DFT results

| Compound | Symmetry | System | observed | Theory | Remark | Result |
|---|---|---|---|---|---|---|
| CaGa₂As₂O₇ | R32 | - | - | DFT-PBEsol | - | mean electronic dielectric constant ε_∞ 3.424; static refractive index n(0) averaged over directions 1.850; refractive index difference n_e − n_o -0.122; min. optical phonon freq. at Γ (imag. as negative) -27.10 cm-1 |
| TiPtSi | F4̄3m | - | - | DD-RSH-CAM | - | calculated lowest direct band-gap energy E_dir 2.490 eV |
| Mg₆TeS₅ | P31m | - | - | DFT-PBEsol | - | volume per atom 24.0 Å^3/atom |
| W3Ag | Cmmm | - | - | DFT (LDA) | - | formation energy from the elements 0.30 eV per atom |
| La₃CuO₆ | P2/m | - | - | SevenNet-0 (machine-learned potential) | - | G_H 40.36 GPa; Young's modulus (Voigt–Reuss–Hill average) 107.7 GPa; VRH Poisson's ratio 0.334; longitudinal wave velocity of the polycrystalline aggregate 5.047 km/s; v_t (polycrystal) 2.521 km/s; Debye temperature from elastic constants 340.9 K |
| RuO₂ (ruthenium oxide) | P4₂/mnm | (110) plane strained biaxially by +1.5% | unstrained RuO2 (P42/mnm): band gap 0 eV (a metal, no gap) | DFT (r2SCAN) | - | calculated band gap E_g 0.00 eV |
| HfGe2 | Cmcm | +1.5% biaxial strain in the (001) plane, other dimensions held | - | DFT (r2SCAN) | - | mean nearest-neighbour (NN) spacing 2.690 angstrom; shortest bond length from Hf to its first coordination sphere 2.784 angstrom; longest Hf–neighbour distance in the first coordination sphere 3.181 angstrom |
| N2Se3O | Cc | - | - | r2SCAN+D3(BJ) | doubtful | electron effective mass m* 2.89 m_0 |
| FeC2N2S2 | P-1 | - | - | rVV10 | - | formation energy from the elements 0.06 eV per atom |
| Al5InAs6 | P-31m | -1% uniaxial strain along [1-100] | - | DFT (r2SCAN) | - | DOS within ~0.4 eV of E_F 0.273 states/eV per atom; strain energy per atom 0.596 meV/atom; uniaxial normal stress (compression negative) -1.019 GPa |
| h-magnesia | P6₃/mmc | - | MgO (magnesia, Fm-3m): band gap 7.8 eV | HLE16 | - | calculated lowest direct band-gap energy E_dir 5.266 eV |
| B20 MnSi | P213 | - | saturation moment per atom 0.2 μB (cubic B20, single crystal, SQUID magnetometry) | DFT (LDA) | - | magnetic moment 0.52 μB per atom |
| RbNaZn₂Sb₂ | P3̄m1 | - | - | DFT-PBEsol | doubtful | mean electronic dielectric constant ε_∞ 15.31; static refractive index n(0) averaged over directions 3.912 |
| elpasolite Cs₂NaLuF₆ | - | - | - | SevenNet-0+D3(BJ) (machine-learned potential) | - | volume per atom 18.3 Å^3/atom |
| Ti2W | I4/mmm | - | - | DFT-PBEsol | - | calculated band gap E_g 0.00 eV |
| alpha-V2O5 | Pmmn | +0.75% shear strain between [010] and [100] | unstrained V2O5 (Pmmn): highest zone-centre phonon 992 cm⁻¹ (Raman spectroscopy) | r2SCAN+D3(BJ)-ATM | without LO-TO splitting | highest phonon wavenumber at q = 0 (without LO–TO splitting) 1048 cm-1 |
| patronite vanadium tetrasulfide | - | - | band gap 1.0 eV (approximate) | rVV10 | - | calculated lowest direct band-gap energy E_dir 0.847 eV |
| KHSe | R3m | - | - | DFT (r2SCAN) | - | Debye temperature from elastic constants 172.4 K |
| In | I4/mmm | - | - | HSE03 | - | DOS within ~0.2 eV of E_F 0.389 states/eV per atom; average v_F 17.19 10⁵ m/s |
| stannite Cu2HgSnSe4 | I-42m | +1.5% uniaxial strain along [110], other dimensions held | unstrained Cu2HgSnSe4 (stannite, I-42m): band gap 0.17 eV (300 K, direct) | HISS | - | calculated band gap E_g 0.78 eV |
| Al₃BN₂P₂ | P4̄m2 | - | - | PET-OMat-S+D3(BJ) (machine-learned potential) | - | elastic stiffness constant C44 112.9 GPa; VRH Poisson's ratio 0.262; hardness (Vickers, empirical estimate) 12.33 GPa; longitudinal wave velocity of the polycrystalline aggregate 9.237 km/s; v_t (polycrystal) 5.248 km/s; Debye temperature from elastic constants 744.1 K |
| YZrSb | I4/mmm | - | - | DFT-PBEsol | - | calculated band gap E_g 0.00 eV |
| BN (boron nitride) | F4̄3m | ε_[111] = +3.6%, uniaxial | BN (hexagonal (layered), P63/mmc): smallest direct gap 6.42 eV (film, 300 K, photocurrent excitation spectroscopy) | hybrid DFT (HSE06) | - | calculated lowest direct band-gap energy E_dir 9.332 eV |
| zinc-blende indium(III) antimonide | F4̄3m | ε_[110] = +1.2%, uniaxial | unstrained InSb (F-43m): volume 33.98 Å³/atom (diffraction) | GAM | - | volume per atom 38.8 Å^3/atom |
| NaCl-type tin(II) selenide | - | ε_[111] = -3%, uniaxial | - | DFT-PBEsol | - | min. optical phonon freq. at Γ (imag. as negative) 34.33 cm-1 |
| MgIn₃ | Pm3̄m | - | - | HISS+SOC | - | volume per atom 24.2 Å^3/atom |
| Ga₃AlSb₄ | P4̄3m | under 2 GPa | - | r2SCANh | - | calculated band gap E_g 1.20 eV |
| Ti₂CN | Pmmn | - | - | DFT (LDA) | - | formation energy from the elements -1.59 eV per atom |
| Li₄IrCu | I422 | - | - | DFT-PBEsol | - | DOS within ~0.2 eV of E_F 0.286 states/eV per atom; elastic stiffness constant C11 38.99 GPa; elastic stiffness constant C12 43.58 GPa; elastic stiffness constant C13 26.13 GPa; elastic stiffness constant C33 170.8 GPa; elastic stiffness constant C44 21.98 GPa |
| SeO₂ (selenium(IV) oxide) | Pmc2₁ | ε_[010] = +2%, uniaxial | unstrained SeO2 (P42/mbc): refractive index 1.76 (at 589 nm) | HSE06+BSE | - | lowest direct exciton binding energy 1.280 eV; excitation energy of the lowest-lying bright excitonic state 4.238 eV; refractive index at 589 nm including excitonic effects 2.114 |
| RbPN₂ | Fd3̄m | - | - | DFT (LDA) | - | formation energy from the elements -0.91 eV per atom |
| Nb8AsP7 | Cmm2 | - | - | MS0 | - | formation energy from the elements -0.94 eV per atom |